Simulation summary

Crystal  Space group  System  Theory  Remark  Result  observed
SnGe  F-43m  (110) surface, 6.6 Å film, hydrogen-capped  DFT-PBE  -  γ (relative to bulk and molecular H₂) 0.408 J m-2  -
YScTaNbO₈  P2, monoclinic  -  r²SCAN+D3(BJ)-ATM  -  alloy formation enthalpy from the P2 parent compounds YScTa₂O₈ and YScNb₂O₈ 1.253 meV per atom  -
NaNbO3  R3c  (11-20) surface, 8.2 Å film  DFT-PBEsol  -  E_vac − E_VBM 7.12 eV  -
(100)-oriented dibismuth triselenide surface  Pnma, orthorhombic  slab thickness = 17.5 Å  DFT-HSE06  -  theoretical minimum direct band gap 1.591 eV  bulk Bi2Se3 (tetradymite type, R-3m): band gap = 0.28 eV
GaAlP₂  P3m1, trigonal  -  DFT-PBEsol  -  cell volume per atom 20.3 Å³/atom  -
gallium(III) phosphate  C222₁, orthorhombic  -  DFT-PBE  -  theoretical bandgap 4.54 eV  GaPO4 (P3121): band gap = 7.1 eV
In₄GaPAs₄  Imm2, orthorhombic  -  DFT-PBEsol  -  cell volume per atom 26.5 Å³/atom  -
(110)-oriented B1 lithium fluoride surface  -  slab thickness = 10.1 Å  PBE+D3(BJ)  -  theoretical minimum direct band gap 6.048 eV  bulk LiF (rock salt, Fm-3m): band gap = 13.7 eV (mostly low-temperature values)
GeSb₂Se₄  R3m, rhombohedral  neutral antimony vacancy (site 2 of 2), supercell size: 28 atoms, reference: pure elements  PET-OMAD-S (machine-learned potential)  doubtful: it includes the strain energy of another functional's geometry  E_form 0.97 eV  -
MgCdSe2  P63mc  (10-10) surface, 3.7 Å film  HSE06@PBE  -  E_vac − E_VBM 6.45 eV  -
(100)-oriented LaBiAl₂O₆ surface  I-42m, tetragonal  slab thickness = 5.4 Å  DFT-PBE  -  γ_surf 0.87 J m-2  -
SiGe  Cm, monoclinic  bismuth atom occupying a germanium lattice site (next to 1 Ge and 3 Si), 1-in-18 replacement  r²SCAN+SOC  -  theoretical largest gap near E_F 0.525 eV; theoretical E_LUMO − E_HOMO 0.000 eV  Si0.5Ge0.5 (alloy, amorphous): optical gap = 1.43 eV (film, hydrogenated a-Si,Ge:H, about 50 at.% Ge, magnetron sputtered, Tauc plot)
(11-20)-oriented Mg₂AsCl surface  R3m, rhombohedral  slab thickness = 10.9 Å  DFT-HSE06  -  theoretical minimum direct band gap 1.445 eV  -
Ta₆S₆AsSe₅  Cm, monoclinic  small pair separation  PBE+D3(BJ)  -  d_min(As–As) 2.719 Å  -
MoSSe  P-6m2  Sc substituting for Mo (next to 6 S), 1 in 8  rev-vdW-DF2  -  substitutional energy 0.04 eV  -
Ta₂VOs  Fm-3m, cubic  -  DFT-PBE  -  lattice parameter a 6.337 Å  -
(10-11)-oriented corundum-type dititanium trioxide surface  -  slab thickness = 6.3 Å  DFT-PBEsol  -  work function Φ 3.84 eV  Ti2O3 (R-3c): work function = 3.9 eV (single crystal, (10-12) face, UHV cleaved)
(11-20)-oriented InGaPAs surface  R3m, rhombohedral  slab thickness = 10.3 Å  SCAN  doubtful: it includes the strain energy of another functional's geometry  γ_surf 0.63 J m-2  -
AlNbO4  P21  (100) surface, 4.9 Å film  DFT-HSE06  -  E_vac − E_VBM 8.72 eV  -
(0001)-oriented alpha-elemental bismuth surface  -  slab thickness = 15.3 Å  DFT-PBE  doubtful: it includes the strain energy of another functional's geometry  γ_surf 0.14 J m-2  Bi (phase not stated): mean surface energy = 0.5 J/m² (513 K)
w-BN  P63mc  (11-20) surface, 6.4 Å film  HSE06@PBE  -  CBM depth below vacuum 2.30 eV  BN (cubic, F-43m): electron affinity = -0.3 eV
(11-20)-oriented ScGaN₂ surface  P3m1, trigonal  slab thickness = 8.5 Å  DFT-HSE06  -  theoretical bandgap 2.81 eV  -
(11-20)-oriented PbCdTe₂ surface  R-3m, rhombohedral  slab thickness = 6.7 Å  r²SCAN+rVV10  -  γ_surf 0.54 J m-2  -
(100)-oriented Li₂Ag₅ surface  C2/m, monoclinic  slab thickness = 9.6 Å  DFT-PBEsol  -  DOS within ~0.2 eV of E_F 0.304 states/eV per atom  -